Calculations on MgPb3I8 (magnesium lead iodide) [P2/m, #10] with PBE+D3(BJ) yield a computed direct gap Eg,dir of 2.545 eV.
With PW91, we obtain for the (110) surface of zinc-blende AlP [F-43m] (5.8 Å film) a computed direct gap Eg,dir of 0.527 eV. Measurements on bulk AlP (zincblende, F-43m) find a smallest direct gap of 3.62 eV (298 K).
With LDA, we obtain for the (10-10) surface plane of 2H-SiC (16.1 Å film, hydrogen-capped) a computed direct gap Eg,dir of 2.924 eV. In experiments on bulk SiC (3C, F-43m), the smallest direct gap is 5.8 eV (X5v-X1c critical point transition, assigned with band calculation, reflectivity).
With r2SCAN+rVV10, we obtain for a film with its surfaces parallel to the (11-20) planes of ScInN2 (scandium indium nitride) (about 7 Å thick, with Y for the outermost Sc) a computed direct gap Eg,dir of 1.492 eV.
With PBE+D3, we obtain for the (11-20) surface plane of InAlPSb [P3m1, #156] (8.5 Å film) a computed direct gap Eg,dir of 1.309 eV.
With SCAN, we obtain for NbN (niobium nitride) [I41md, #109] a computed direct gap Eg,dir of 0.762 eV.
With r2SCAN, we obtain for Ga5P2As3 [Imm2, #44] a computed direct gap Eg,dir of 1.443 eV. Measurements on GaAs0.6P0.4 (alloy, F-43m) find a band gap of 1.91 eV (300 K).
Calculations on the (0001) surface plane of ilmenite ZnSnO3 (9.5 Å film) with PBE0@PBE yield a computed direct gap Eg,dir of 4.410 eV. Measurements on bulk ZnSnO3 (R-3) find an optical gap of 3.7 eV (at an unstated temperature, by optical absorption).
Calculations on the (100) surface plane of CuNbO3 (copper niobium oxide) [C2/m, #12] (7.6 Å film) with AM05 yield a computed direct gap Eg,dir of 1.523 eV. As measured, bulk CuNbO3 (Pc) has a band gap of 1.57 eV (powder, diffuse reflectance).
With r2SCAN, we obtain for the (110) surface plane of SnGe (tin germanide) [F-43m, #216] (11.0 Å film, hydrogen-capped) a computed direct gap Eg,dir of 0.574 eV.
Calculations on the (110) surface plane of RbKCl2 (rubidium potassium chloride) [P4/mmm, #123] (6.3 Å film) with HSEsol yield a computed direct gap Eg,dir of 6.030 eV.
Calculations on the (010) surface of In5NP3As [Imm2] (8.2 Å film) with HSE06 yield a computed direct gap Eg,dir of 0.982 eV.
With PBEsol, we obtain for the (001) surface of Sc2TaNbO8 [Immm] (10.3 Å film) a computed direct gap Eg,dir of 2.049 eV.
Calculations on the (11-20) surface plane of In5PAsSb3 [R3m, #160] (8.9 Å film) with PBEsol+D3(BJ) yield a computed direct gap Eg,dir of 0.901 eV.
With r2SCAN, we obtain for the (110) surface of GeSi3 [Cmcm] (6.3 Å film, hydrogen-capped) a computed direct gap Eg,dir of 1.663 eV.
Calculations on β-cristobalite SiO2 [I-42d, #122] with rSCAN yield a computed direct gap Eg,dir of 6.447 eV. Measurements on SiO2 (P42/mnm) find an optical gap of 8.75 eV (single crystal, 290 K, optical absorption threshold).
With LDA, we obtain for zincblende HfC a computed direct gap Eg,dir of 0.238 eV.
With HSE06, we obtain for the (100) surface plane of monoclinic Y2O3 [C2/m, #12] (18.2 Å film) a computed direct gap Eg,dir of 4.846 eV. Experiment gives bulk Y2O3 (Ia-3) a band gap of 5.6 eV (approximate value).
With HSE06, we obtain for the (100) surface plane of Zn3STe2 [I-4m2, #119] (6.3 Å film) a computed direct gap Eg,dir of 2.300 eV.
Calculations on the (0001) surface plane of β-Si3N4 [P63/m, #176] (4.4 Å film) with PBE0@PBE yield a computed direct gap Eg,dir of 3.496 eV. Experimentally, bulk Si3N4 (cubic spinel, Fd-3m) has a band gap of 4.8 eV (powder, soft X-ray absorption and emission spectroscopy).
With PBE, we obtain for the (001) surface plane of SrCaGe (strontium calcium germanide) [Pnma, #62] (4.6 Å film) (remark: doubtful: the gap is so narrow that the bands may be crossed or inverted) a computed direct gap Eg,dir of 0.120 eV.
With HSE06@PBE, we obtain for MgZnO2 (magnesium zinc oxide) [Pmn21, #31] a computed direct gap Eg,dir of 3.653 eV. Experimentally, MgZnO2 (alloy, P63mc) has a band gap of 4.5 eV (film).
Calculations on ScGe2SbSe5 [P3m1, #156] with HSE06 yield a computed direct gap Eg,dir of 0.924 eV.
Calculations on a nanosheet of SnSb2Te4 [R-3m, #166] (2 layers) with HSE06 yield a computed direct gap Eg,dir of 0.550 eV.